{"compound": "PbBi2Nb2O9", "space_group": "I4/mmm", "method": "r²SCAN", "remark": "or more", "electron mass in the heaviest direction [mₑ]": 50, "hole mass in the heaviest direction [mₑ]": 50}
{"compound": "MgScAlO4", "space_group": "R3m, no. 160", "method": "r²SCAN", "net moment [μB per atom]": 0.00}
{"compound": "NbSnSb", "space_group": "Fmmm, no. 69", "method": "r2SCAN+rVV10", "width of the hyperbolic range of photon energy [eV]": 0.00, "chroma C*": 1, "lightness L*": 77, "redness a*": 0.00, "yellowness b*": -1, "least plasma energy over polarisations [eV]": 2.75}
{"compound": "SbI3", "space_group": "R3c, no. 161", "method": "r2SCAN+rVV10", "volume [Å³ per atom]": 42.3, "measured": "SbI3 (R-3): volume = 42.20 Å³/atom (diffraction)"}
{"compound": "Th2Pb", "space_group": "I4/mcm", "system": "wavelength: 633, thickness: 10", "method": "r²SCAN", "least plasma energy over polarisations [eV]": 3.05, "ratio of the second-greatest to the greatest of the three principal plasma energies": 0.68, "reflectance at 633 nm [%]": 59, "plasmonic quality −ε1/ε2 at 633 nm": 0.05, "lightness L*": 82, "redness a*": -2}
{"compound": "SrPtSi", "space_group": "P213", "method": "r²SCAN", "theoretical band gap [eV]": 0.00}
{"compound": "marcasite-type RuTe2", "space_group": "Pnnm", "method": "r2SCAN, of the electrons alone, at long wavelengths", "refractive index": 4.208, "birefringence": 0.434}
{"compound": "IrAsSe", "space_group": "Pmn21, no. 31", "method": "r2SCAN with spin-orbit coupling", "share of the conduction edge's spins on one axis in r2SCAN [%]": 100, "spin splitting at the conduction edge in r2SCAN [meV]": 151, "spin splitting at the valence edge in r2SCAN [meV]": 7, "valley splitting of the valence edge in r2SCAN [meV]": 0.000}
{"compound": "Ba2GeP", "space_group": "Pnma", "method": "r2SCAN+rVV10", "highest plasma frequency [eV]": 2.45, "ratio of the highest to the middle plasma frequency": 1.8}
{"compound": "PrPdCd4", "space_group": "Cmcm, no. 63", "method": "r²SCAN", "remark": "4f moments left out", "net moment [μB per atom]": 0.00}
{"compound": "BP", "space_group": "R3m, no. 160", "method": "r²SCAN", "volume [Å³ per atom]": 11.7, "measured": "BP (F-43m): volume = 11.77 Å³/atom (diffraction)"}
{"compound": "tetragonal ZrOS", "space_group": "P4/nmm", "method": "G0W0 from r2SCAN (with r2SCAN's spin-orbit coupling added)", "theoretical least direct gap by G0W0 with spin-orbit coupling [eV]": 1.81, "theoretical excess of the least direct gap over the band gap by G0W0 with spin-orbit coupling [eV]": 0.00}